DFT results

r2SCAN+rVV10, averaged at 300 K run on InSe (R-3m) finished: ⟨mh*⟩ = 0.30 mₑ; vs experiment: InSe (gamma-rhombohedral, R3m): hole mass = 0.17 m_e (along c, quoted measured value from earlier work)
r2SCAN meta-GGA run on Bi2GaSe4Cl (C2/m) finished: ΔHf = -0.59 eV per atom
r2SCAN+rVV10 run on Pb2Sn2S3I2 (P-3m1) finished: net magnetic moment μ = 0.00 μ_B/atom
HSE06 hybrid DFT run on Se5S (C2/c) finished: calculated band gap Eg = 0.33 eV
r2SCAN+rVV10 run on Rb2Pt3Se4 (Fmmm) finished: hot-electron polar optical phonon emission time = 14.5 fs, hot-electron energy loss rate due to polar optical phonons = 0.331 eV/ps, effective mass m* of hot electrons = 0.795 mₑ, hot-hole Fröhlich scattering time for phonon emission = 14.1 fs, hot-hole −dE/dt from polar LO-phonon emission = 0.336 eV/ps, hot-carrier effective mass (holes) = 0.893 mₑ
HSE06, on the structure from r2SCAN+rVV10, of the electrons alone, at long wavelengths run on monoclinic TlNbOF4 (P21/c) finished: n (HSE06) = 1.696, HSE06 birefringence = 0.068
r2SCAN+D4 run on ZnC2O4 (P21/c) finished: ΔHf = -1.36 eV per atom; vs experiment: formation enthalpy = -984.7 kJ/mol (powder)
r2SCAN+rVV10 run on rhombohedral BiOAt (R-3m) finished: calculated band gap Eg = 1.30 eV
PBEsol, harmonic run on orthorhombic TbTl9 (Cmmm) finished: PBEsol frequency of the lowest zone-center optical mode (imaginary given as negative) = 22 cm-1, PBEsol maximum zone-center phonon frequency without the nonanalytic term = 96 cm-1, min ωph(q) over cell-doubling q (PBEsol, < 0 if imaginary) = 11 cm-1, PBEsol frequency of the most unstable phonon mode (negative, or 0 if no mode is unstable) = 0 cm-1, maximum lattice vibrational frequency at the PBEsol level = 100 cm-1, centroid of the PBEsol phonon density of states = 55 cm-1
r2SCAN meta-GGA run on triclinic Co3NiSiP7 (P1) finished: net magnetic moment μ = 0.00 μ_B/atom
r2SCAN meta-GGA run on BaPd2Cd2 (I4/mmm) finished: r2SCAN resistivity of a square wire of width 8 nm at 300 K = 25.6 micro-ohm cm
HSE06 hybrid DFT run on ScIrTe (F-43m) finished: calculated direct band gap = 0.12 eV